Calculated properties

Ba2GaTaO6 [P4/mmm] by r²SCAN (remark: without LO-TO splitting) -> ω_max(Γ) 707 1/cm
CdZn2Te3 [P63mc] by r²SCAN (remark: without LO-TO splitting) -> ω_max(Γ) 196 1/cm
MgSn3O4 [Cm] by PBE+D3(BJ) (remark: without LO-TO splitting) -> ω_max(Γ) 562 1/cm
CaZrNi6Si4 [P6/mmm] by MACE-MPA-0 (machine-learned potential) (remark: without LO-TO splitting) -> ω_max(Γ) 392 1/cm
Ce2ZrO6 [P-3m1], (0001) biaxial strain, ε = +1.6% by GGA-PBE (remark: without LO-TO splitting) -> ω_max(Γ) 553 1/cm
K2SbNbO6 [P4/mmm] by GGA-PBE (remark: without LO-TO splitting) -> ω_max(Γ) 726 1/cm
ordered Sc0.5Al0.5N [R-3m] by GGA-PBE (remark: without LO-TO splitting) -> ω_max(Γ) 726 1/cm
2H-Si0.5Ge0.5, (10-10) biaxial strain, ε = +2.4% by PET-OMat-S (machine-learned potential) (remark: without LO-TO splitting) -> ω_max(Γ) 388 1/cm; vs experiment: Si0.5Ge0.5 (diamond-type random alloy, Fd-3m): highest zone-centre phonon 490 cm⁻¹ (film, 300 K, Raman scattering)
SnCdSSe, 2D sheet, biaxially strained in plane by -0.8% by DFT-LDA (remark: without LO-TO splitting) -> ω_max(Γ) 252 1/cm
ThRh2Si2 [I4/mmm], (100) biaxial strain, ε = +2.4% by GGA-PBEsol (remark: without LO-TO splitting) -> ω_max(Γ) 376 1/cm
PbSnSSe [Pmm2], -1.5% biaxial strain in the (001) plane by DFT-LDA (remark: without LO-TO splitting) -> ω_max(Γ) 151 1/cm
Hf2ZrSe6 [P-31m], at 1.5 GPa by r2SCAN+rVV10 (remark: without LO-TO splitting) -> ω_max(Γ) 238 1/cm